First-principles data

PBEsol predicts that MnNiH4 (space group P4/mmm) has an energy of formation of -0.04 eV per atom.
MACE-MPA-0 (machine-learned potential) predicts that Cu2MgO3 (space group Cmc2_1) has a volume of 11.9 Å³ per atom. In experiments on Cu2MgO3 (Pmmn), the volume is 9.94 Å³/atom (diffraction).
PBE+D3(BJ) gives Re2SSe3 (space group P3m1) a density of states within about 0.4 eV of the Fermi level of 0.703 states/eV per atom.
PBE predicts that CoMo4Ni (space group R-3m) (at 3 GPa) has a volume of 15.3 Å³ per atom.
PET-OMAD-S (machine-learned potential) gives Al2Ba3Si2 (space group Immm) ((100) biaxial strain, ε = -3%) a volume of 28.8 Å³ per atom. In the lab, unstrained Al2Ba3Si2 (Immm) shows a volume of 29.86 Å³/atom (diffraction).
PBE+U predicts that FeLaO3 (space group Pm-3m) has a net moment of 1.00 μB per atom. As measured, FeLaO3 (orthorhombic perovskite, Pnma) has a saturation moment per atom of 0.0088 μB (single crystal, in a saturating field, weak ferromagnetic moment of canted antiferromagnet).
PBEsol predicts that vacancy-ordered double perovskite Br6Rb2Sn has a volume of 33.3 Å³ per atom.
r²SCAN predicts that N2NbTa (space group Cm) ((010) biaxial strain, ε = -1%) has a lattice constant a of 16.72 Å, a lattice constant b of 3.278 Å, a lattice constant c of 5.627 Å, a density of 9.754 g/cm³, a mean distance to the nearest neighbour of 2.050 Å and a shortest distance from Nb to its first shell of neighbours of 2.037 Å.
PBE predicts that B2 IrAl (space group Pm-3m) has a density of 13.26 g/cm³, a mean distance to the nearest neighbour of 2.612 Å, a lattice constant a of 3.016 Å and a mean distance from the Ir site to its 8 nearest neighbours of 2.612 Å. As measured, it has a density of 13.709 g/cm³ (X-ray) and a = 2.983 Å (powder).
PBEsol predicts that Cl4Cs2InLi (space group P4mm) (at the lattice parameters of Cs2LiAgCl4) has a mean distance to the nearest neighbour of 2.675 Å and a mean distance from the In site to its 5 nearest neighbours of 2.838 Å.
PBE predicts that BaHf2O6Pb (space group P4/mmm) (at 5 GPa) has a volume of 14.2 Å³ per atom.
EAM (force field) predicts that B2 AlNi (space group Pm-3m) (biaxially strained by +4.5% in the (111) plane, cell otherwise fixed) has a lowest optical phonon at the zone centre (negative if imaginary) of 264.1 cm⁻¹.
TPSS predicts that wurtzite AlAs has a bulk modulus of 71 GPa. Experimentally, AlAs (zincblende, F-43m) has a bulk modulus of 77 GPa.
PBE predicts that rutile HfO2 (space group P4_2/mnm) has a lowest optical phonon at the zone centre (negative if imaginary) of 89.97 cm⁻¹.
PBEsol gives NbP (space group I41md) (+3% biaxial strain in the (110) plane, other dimensions held) an energy relative to the unstrained cell of 40.34 meV/atom and a mean in-plane stress, positive in tension of 12.79 GPa.
HSE06@PBE gives CdCl8Hg3 (space group P-42m) a calculated band gap of 3.10 eV.
PBE predicts that Si2N2O (space group Cmc21) (+2% uniaxial strain along [100]) has a mean electron mass of 0.45 electron masses.
PET-OMAD-S (machine-learned potential) predicts that BiLi3 (space group P6_3/mmc) has a shear modulus (Hill average) of 19.23 GPa, a Young's modulus (Hill average) of 45.50 GPa, an elastic constant C11 of 62.54 GPa, an elastic constant C12 of 11.82 GPa, an elastic constant C13 of 2.45 GPa and an elastic constant C33 of 57.84 GPa.
PBEsol predicts that Ge3PdPt3Si (space group Pm) ((001) biaxial strain, ε = -1%) has a volume of 15.7 Å³ per atom.
LDA gives Ag3AlCo2 (space group P2/m) a volume of 13.6 Å³ per atom.
PBE predicts that Au4BaBi2 (space group R-3m) ((0001) biaxial strain, ε = -1%) has a volume of 27.9 Å³ per atom.
PET-OMat-S (machine-learned potential) predicts that galena (PbS) (space group Fm-3m) (+2.4% uniaxial strain along [001]) has a lowest optical phonon at the zone centre (negative if imaginary) of -55.03 cm⁻¹.
r²SCAN+D3(BJ) predicts that AlAsBN (space group P-6m2) (at the lattice parameters of AlBNP) (remark: doubtful) has a lowest optical phonon at the zone centre (negative if imaginary) of -167.4 cm⁻¹.
LAK predicts that O2Si (space group C222_1) (+2% uniaxial strain parallel to [001]) has a volume of 14.9 Å³ per atom. Experimentally, unstrained O2Si (C2221) has a volume of 15.08 Å³/atom (diffraction).
PBE predicts that Hg5ZnP2BiAs (space group Amm2) has an energy of formation of 0.17 eV per atom.
vdW-DF-cx predicts that hcp Ni (space group P63/mmc) (spins alternating (11-20) planes) (remark: doubtful) has a density of states within about 0.4 eV of the Fermi level of 2.297 states/eV per atom.
PBE+D3(BJ) gives NbS4W (space group Cm) ((100) biaxial strain, ε = +1%) a density of states within about 0.2 eV of the Fermi level of 0.439 states/eV per atom, an energy relative to the unstrained cell of 2.631 meV/atom and a mean in-plane stress, positive in tension of 2.602 GPa.
PBE0+D3(BJ)-ATM gives S5Te3W4 (space group Cm) ((100) biaxial strain, ε = -3.6%) a calculated band gap of 1.08 eV.
rev-vdW-DF2 gives TiNiSi (space group F-43m) a hole mass (harmonic mean over directions) of 1.154 m_e.
PET-OMat-S (machine-learned potential) gives AlAuHf (space group F-43m) a bulk modulus of 128 GPa.
mBJ predicts that NaOH (space group Pbcm) (+1.5% biaxial strain in the (010) plane) (remark: doubtful) has a hole mass (harmonic mean over directions) of 2.463 m_e.
PBEsol gives Br2HMgRb (space group Pmmm) a mean electron mass of 0.36 electron masses.